First-principles data

| crystal | symmetry | system | observed | theory | remark | result |
|---|---|---|---|---|---|---|
| TaNbW$_2$Se$_8$ | Cmmm | - | - | LDA | - | calculated density 8.158 g cm⁻³; mean nearest-neighbour distance 2.484 Å; unit cell dimension a 8.746 Å; cell parameter along the b axis 8.812 Å; unit cell dimension c 6.726 Å; average nearest-neighbor distance at the 3-coordinate Se site 2.518 Å |
| NaSbSeTe | - | freestanding sheet | - | rev-vdW-DF2 | - | ionization potential (IP) 4.97 eV |
| BaLaMn$_2$O$_6$ | P4/mmm | FM | - | GGA-PBE | - | cell volume per atom 12.2 Å3/atom |
| Fe2Pt3Pd3 | P4mm | -2.25% biaxial strain in the (001) plane, other dimensions held | - | GGA-PBE | - | mean nearest-neighbour distance 2.694 Å; min. Pd–1NN distance 2.694 Å; longest Pd bond length in the first coordination shell 2.730 Å |
| In$_2$BAlN$_4$ | I$\bar{4}$ | - | - | SevenNet-l3i5 (machine-learned potential) | - | cell volume per atom 11.5 Å3/atom |
| body-centered cubic aluminium | - | - | - | r2SCAN+rVV10 | doubtful: the cell is unstable against strain in DFT | C$_{11}$ 58.84 GPa; C$_{12}$ 97.47 GPa; C$_{44}$ 57.66 GPa |
| ordered Si$_{0.5}$Ge$_{0.5}$ | Pmma | - | Si0.5Ge0.5 (diamond-type random alloy, Fd-3m): highest zone-centre phonon = 490 cm⁻¹ (film, 300 K, Raman scattering) | AM05 | without LO-TO splitting | maximum zone-center phonon frequency (no LO-TO splitting) 479 1/cm |
| beta-NiZn | Pm$\bar{3}$m | - | volume = 12.30 Å³/atom (diffraction) | PET-OMat-S (machine-learned potential) | - | cell volume per atom 12.0 Å3/atom |